Simulation summary

Formula; Space group; expt.; Method; Remark; Highest phonon wavenumber at q = 0 (without LO–TO splitting) [cm⁻¹]
Hg2WTe2O8; C2/c; -; HSE06; without LO-TO splitting; 966
digold trioxide (Au2O3); Fdd2; -; r²SCAN; without LO-TO splitting; 618
CaTa2O6; Pnma; -; r²SCAN; without LO-TO splitting; 906
NaAgAs2Te4; C2/m; -; r2SCAN+rVV10; without LO-TO splitting; 194
NaGeP; R3m; -; r2SCAN+rVV10; without LO-TO splitting; 372
potassium yttrium carbonate (KY(CO3)2); P312; -; r²SCAN; without LO-TO splitting; 1437
tribasic sodium phosphate (Na3PO4); P213; -; r²SCAN; without LO-TO splitting; 1112
RbGeBrCl2; Pna21; -; r²SCAN; without LO-TO splitting; 288
RbNaAl2Te4; I422; -; r2SCAN+rVV10; without LO-TO splitting; 344
Cs2HgF4; I4/mmm; -; r²SCAN; without LO-TO splitting; 342
SnS; P63mc; -; r2SCAN+rVV10; without LO-TO splitting; 293
NaSbTe2; Fd-3m; -; r²SCAN; without LO-TO splitting; 160
dipotassium tetrafluorozincate (K2ZnF4); I4/mmm; -; r²SCAN; without LO-TO splitting; 430
ZnSnF6; R-3; -; r²SCAN; without LO-TO splitting; 617
MgAl2Se4 spinel; -; -; r2SCAN+rVV10; without LO-TO splitting; 374
indium monoiodide (InI); Cmcm; -; r2SCAN+rVV10; without LO-TO splitting; 89
K2Th2P3F; P-6m2; -; r²SCAN; without LO-TO splitting; 294
Li5NCl2; P-3m1; -; r²SCAN; without LO-TO splitting; 663
NaLiNb2O6; R3; -; r²SCAN; without LO-TO splitting; 905
ScZr2O5Br; Pmn21; -; r2SCAN+D4; without LO-TO splitting; 726
LaCuZnP2; P3m1; -; r²SCAN; without LO-TO splitting; 331
Os2Ge3; Pbcn; -; r2SCAN+rVV10; without LO-TO splitting; 324
KNi2S3; R-3m; -; r²SCAN; without LO-TO splitting; 382
RbScTe4; P4/nbm; -; r2SCAN+rVV10; without LO-TO splitting; 216
KMgSb; P4/nmm; -; r²SCAN; without LO-TO splitting; 269
CsCu3S2; P-3m1; -; r2SCAN+rVV10; without LO-TO splitting; 436
CsSbS2; C2/c; -; r²SCAN; without LO-TO splitting; 345
BaNbO2N; Pmc21; -; r²SCAN; without LO-TO splitting; 937
SrSnO3; Imma; -; r²SCAN; without LO-TO splitting; 764
KI2O5F; Cm; -; r2SCAN+rVV10; without LO-TO splitting; 835
calcite-type GaBO3; R-3c; -; r²SCAN; without LO-TO splitting; 1251
ZrO2; P42/nmc; highest zone-centre phonon 648 cm⁻¹ (tetragonal, powder, Raman spectroscopy); r²SCAN; without LO-TO splitting; 648